In3Ga3AsN5 in #6
functional: r2SCAN+D3(BJ)
mean atomic volume: 15.4 Å3/atom

AlAgF6 in #148
functional: r²SCAN
mean atomic volume: 11.7 Å3/atom

C6H8N2O2 in P21/c, -1% biaxial strain in the (010) plane
functional: HSE06+D3
mean atomic volume: 8.5 Å3/atom
experiment: unstrained C6H8N2O2 (P21/c): volume = 9.31 Å³/atom (293 K, diffraction)

KBa2O6I in #148
functional: r²SCAN
mean atomic volume: 16.3 Å3/atom

AuAl8 in I4/mmm, +1.5% biaxial strain in the (100) plane
functional: r²SCAN
mean atomic volume: 16.2 Å3/atom

CuMoSe4 in #2, P-1 order with 0% unlike pairs
functional: r²SCAN
remark: doubtful: this method may have relaxed the cell to another structure than the given one
mean atomic volume: 20.8 Å3/atom

LaHgGa2Al4 in #123
functional: PBEsol
mean atomic volume: 20.1 Å3/atom

PtNi3Ge2 in P3m1
functional: PET-OMat-S (machine-learned potential)
mean atomic volume: 13.1 Å3/atom